First-principles data

[PET-MAD-S 1.6 (machine-learned potential)] SnZn4Se5 (No. 139), at 10 gigapascals: volume = 18 Å³/atom
[r2SCAN+D3(BJ)] TiPt4S4Se6 (P3m1): volume = 20 Å³/atom
[PBEsol] CdHg3Se4 (No. 160): volume = 29 Å³/atom
[PBEsol] Sr3NiBi2O9 (No. 164): volume = 14 Å³/atom
[PBEsol] Sr2MnWO6 (No. 14), +2.4% biaxial strain parallel to (100) (remark: not the ground state): volume = 13 Å³/atom; vs measured: unstrained Sr2MnWO6 (P21/c): volume 12.92 Å³/atom (diffraction)
[r2SCAN+SOC] Li2Al2SiS6 (Cc): volume = 21 Å³/atom
[r2SCAN] 2H-YCuO2 (P63/mmc), +1.2% biaxial strain in the (10-10) plane: volume = 16 Å³/atom
[SevenNet-l3i5 (machine-learned potential)] VCo3B2 (No. 191): volume = 9 Å³/atom
[PBEsol] Au5Co (Cmmm), spins ferromagnetic: volume = 16 Å³/atom
[PBEsol] C6GeSi5 (P3m1): volume = 11 Å³/atom
[HSE06] C4H7BrINO2 (Cc): volume = 16 Å³/atom
[r2SCAN+D3(BJ)] CBrAs (No. 160), -1.5% biaxial strain parallel to (0001): volume = 29 Å³/atom
[PET-MAD-S 1.6 (machine-learned potential)] Hf3SiO (No. 63), at 6 gigapascals: volume = 15 Å³/atom
[MACE-MPA-0 (machine-learned potential)] SiGe5 (No. 11): volume = 23 Å³/atom
[PBEsol] scheelite-type BaMoO4 (I41/a), +3% uniaxial strain along [100]: volume = 16 Å³/atom; vs measured: unstrained BaMoO4 (I41/a): volume 16.67 Å³/atom (298 K, diffraction)
[rev-vdW-DF2] Hf3SSe3Te2 (No. 8), [010] axis strained uniaxially by -2.25%: volume = 26 Å³/atom